{"formula": "ScTaC2", "sg": "No. 166", "xc": "GGA-PBEsol", "mean atomic volume [Å³/atom]": 11.5}
{"formula": "ordered In0.4Al0.6P0.4As0.6", "sg": "No. 8", "case": "uniaxial strain ε = +2.4% along [001]", "xc": "GGA-PBE", "mean atomic volume [Å³/atom]": 24.9}
{"formula": "proustite (silver thioarsenite)", "case": "uniaxial strain ε = +1.5% along [0001]", "lab value": "unstrained Ag3AsS3 (R3c): volume = 20.83 Å³/atom (35 K, diffraction)", "xc": "SevenNet-l3i5 (machine-learned potential)", "remark": "doubtful: it relaxed to a cell whose proportions differ from the given one's by over 8%", "mean atomic volume [Å³/atom]": 23.2}
{"formula": "RuCS", "sg": "No. 31", "case": "biaxial ε∥ = -1.2%, (100) plane", "xc": "GGA-PBE", "mean atomic volume [Å³/atom]": 11.7}
{"formula": "Mn2P2O7 (manganese pyrophosphate)", "sg": "No. 14", "lab value": "Mn2P2O7 (C2/m): volume = 11.45 Å³/atom (diffraction)", "xc": "DFT-LDA", "remark": "not the ground state", "mean atomic volume [Å³/atom]": 10.9}
{"formula": "Li2ZnTiH8", "sg": "No. 2", "case": "pressure: 5 GPa", "xc": "GGA-PBEsol", "mean atomic volume [Å³/atom]": 6.9}
{"formula": "NiPd3", "sg": "Pm-3m", "xc": "GGA-PBE", "mean atomic volume [Å³/atom]": 14.3}
{"formula": "SrPbAsI", "sg": "No. 25", "xc": "PET-MAD-S 1.6+D3(BJ) (machine-learned potential)", "mean atomic volume [Å³/atom]": 46.1}